Computed values

Compound & Symmetry & Case & Functional & Remark & Highest Γ-point phonon frequency [cm^-1] & measured \\
\hline
BaSi2 & P6/mmm & -0.5% uniaxial strain along [11-20] & DFT-PBEsol & without LO-TO splitting & 440 & BaSi2 (orthorhombic, Pnma): highest zone-centre phonon 486 cm⁻¹ (film, Raman microscopy) \\